A free-standing 2D crystal of WS2 (tungsten sulfide) was studied in HSEsol, where its VBM depth below vacuum equals 6.18 eV.

Within DFT (PBEsol), anatase HfO2 [I41/amd] (+1% biaxial strain in the (001) plane, other dimensions held) is found to have a mean distance to the closest neighbouring atom of 2.067 Å, a shortest Hf–X distance (X in the first shell) of 2.067 Å and a longest center-to-vertex distance in the Hf coordination polyhedron of 2.120 Å.

Within DFT-LDA, cubic TiSrO3 [Pm-3m, cubic] (at 5 GPa) (remark: doubtful) is found to have a harmonic mean of the directional hole effective masses of 1.081 m_0.

Within PBE+D3(BJ), GaAl2N3 [P3m1] (remark: doubtful) is found to have a harmonic mean of the directional hole effective masses of 0.574 m_0.

Within DFT (PBE), TaLaN2O [Fmmm, orthorhombic] is found to have a theoretical Eg^dir of 0.887 eV. In experiments on TaLaN2O (alloy, Imma), the band gap is 2.0 eV (optical measurement).

Within GFN1-xTB (tight binding), Ga3P2As [P3m1, trigonal] (on the lattice of In3P2As) is found to have a second-order elastic constant C44 of 24.56 GPa, a Hill-averaged Poisson ratio of 0.146, an isotropic aggregate VP of 4.208 km/s, a vt (polycrystal) of 2.710 km/s and a Debye characteristic temperature from elastic data of 295.2 K.

Within DFT (PBEsol), KLiGe2 [Imm2] is found to have a lowest optical-branch frequency at the BZ center (negative for an imaginary mode) of -27.37 cm⁻¹.

Zr2CN [R-3m, rhombohedral] (+0.5% biaxial strain in the (0001) plane) was studied in DFT (PBEsol), where its density of states within about 0.2 eV of the Fermi energy equals 0.254 states/eV per atom, its ⟨vF⟩ equals 8.130 10⁵ m/s, its E(ε) − E(0) equals 0.956 meV atom⁻¹ and its average of the two in-plane principal stresses (tension taken as positive) equals 2.547 GPa.